At the r2SCANh level, black orthorhombic CsPbI₃ (r2SCAN+rVV10 optimized structure) shows a theoretical smallest direct gap of 2.50 eV.
At the r2SCAN+D4 level, orthorhombic LuFeO3 in Pnma shows an E_form of -2.83 eV per atom.
Experimentally, SnGeS3 (P21/c) has a band gap of 2.23 eV. At the HSE level, SnGeS₃ in P2₁/c (r2SCAN+rVV10 optimized structure) shows a theoretical smallest direct gap of 2.34 eV.
At the r2SCAN0 level, TiS3 in P21/m shows an E_form of -1.19 eV per atom.
At the vdW-DF-cx level, barium manganese arsenide (BaMn₂As₂) in I4/mmm shows an E_form of -0.69 eV per atom.
Measurements on LiF (Fm-3m) find a zone-centre TO phonon of 307 cm⁻¹ (cubic). At the r2SCANh level, lithium fluoride (LiF) shows a zone-center TO phonon frequency of 322 cm^-1.
According to r2SCAN+rVV10, strontium aluminum niobium oxide (Sr₂AlNbO₆) in Fm-3m has an E_coh of 6.52 eV per atom.
According to DFT-LDA, SmNbO4 in C2/c has an E_form of -3.48 eV per atom.
Experiment gives PbCl2 (Pnma) a volume of 25.91 Å³/atom (diffraction). At the PBE0 level, cotunnite (PbCl₂) in Pnma shows a mean atomic volume of 27.6 Å³ per atom.
In experiments on TbN (Fm-3m), the formation enthalpy is -350 kJ/mol (powder, 298 K, oxide melt solution calorimetry). At the vdW-DF3-opt2 level, rock-salt TbN shows an E_form of -1.89 eV per atom.
When BeBr2 (Ibam) is measured, the volume is 26.77 Å³/atom (diffraction). At the PBE+D3 level, SiS2-type BeBr₂ shows a mean atomic volume of 26.4 Å³ per atom.
As measured, Fe2Mo3O8 (P63mc) has a = 5.782, c = 10.07 Å (single crystal, 300 K, synchrotron single-crystal XRD). According to HSE, kamiokite (Fe₂Mo₃O₈) has an a-axis length of 5.743 Å and a c-axis lattice parameter of 10.137 Å.
Experiment gives CsHoZnTe3 (Cmcm) a volume of 35.31 Å³/atom (153 K, diffraction). At the GGA-PBEsol level, cesium holmium zinc telluride (CsHoZnTe₃) in Cmcm shows a mean atomic volume of 34.7 Å³ per atom.
Experimentally, HgIn2S4 (Fd-3m) has a band gap of 2.0 eV (spinel, 300 K, direct, optical). At the rVV10 level, HgIn2S4 in Fd-3m shows a theoretical VBM–CBM gap of 0.12 eV.
According to vdW-DF-cx, cryolite-type K₃YF₆ in P2₁/c has an E_form of -3.42 eV per atom.
According to PBE0, rhodochrosite (MnCO₃) has a theoretical smallest direct gap of 6.44 eV.
When EuO (Fm-3m) is measured, the bulk modulus is 110 GPa (298 K). According to HSE06+D3, europium oxide (EuO) in Fm-3m has a bulk elastic modulus of 101 GPa.
Experiment gives In2Te3 (F-43m) a smallest direct gap of 1.14 eV (298 K). At the r²SCAN level, indium telluride (In₂Te₃) in Imm2 shows a theoretical smallest direct gap of 0.60 eV.
At the HSE level, trirutile-type NiTa₂O₆ (lattice parameters and atomic positions from r2SCAN+U) (remark: on the structure from r²SCAN+U, of the electrons alone, at long wavelengths) shows a n of 2.19 and an optical anisotropy Δn of 0.100.
As measured, CsBi4Te6 (C2/m) has a = 51.92, b = 4.402, c = 14.512 Å (single crystal, 293 K, single-crystal X-ray diffraction, on the paper's own axes). According to r2SCAN+D4, cesium bismuth telluride (CsBi₄Te₆) in C2/m has an a-axis length of 52.212 Å, a lattice parameter b of 4.408 Å, a c-axis lattice parameter of 14.606 Å and an angle β between lattice vectors a and c of 101.02 deg.
When WB2 (P63/mmc) is measured, the bulk modulus is 349 GPa (powder, ultrasonic). According to r2SCAN+D4, hP12-WB₂ in P6₃/mmc has a bulk elastic modulus of 343 GPa.
In experiments on KNbO3 (Pm-3m), the C44 is 90 GPa (cubic, high-temperature cubic phase). According to vdW-DF-cx, cubic KNbO₃ has an elastic modulus C33 of 413 GPa, an elastic modulus C44 of 95.1 GPa and an elastic modulus C66 of 95.1 GPa.
At the SCAN level, OsO4 in C2/c shows a theoretical VBM–CBM gap of 3.78 eV.
According to vdW-DF3-opt2, cubic GaMo₄S₈ has a magnetization M of 0.08 Bohr magnetons per atom.